C8H8Br2O (P21): calculated and measured properties

Volume
- calculated, r2SCAN+rVV10: 11.15 Å³/atom
- measured: 12.03 Å³/atom (298 K, diffraction)